Calculated properties

Task: estimate the PET-OMat-S (machine-learned potential) result for Al₄As₃GaP₂ (I4̄m2, #119).
Answer: volume 22.4 Å³ per atom

Task: estimate the HSE06 result for Ga2SiS (I-42d).
Answer: volume 21.7 Å³ per atom

As measured, Co3V (P6/mmm) has a volume of 11.21 Å³/atom (diffraction).
Q: What does r2SCAN give for L12 Co₃V?
A: The volume is 10.5 Å³ per atom.

Q: What does PBEsol+U give for BLu₂ (Fm3̄m, #225)?
A: The volume is 19.5 Å³ per atom.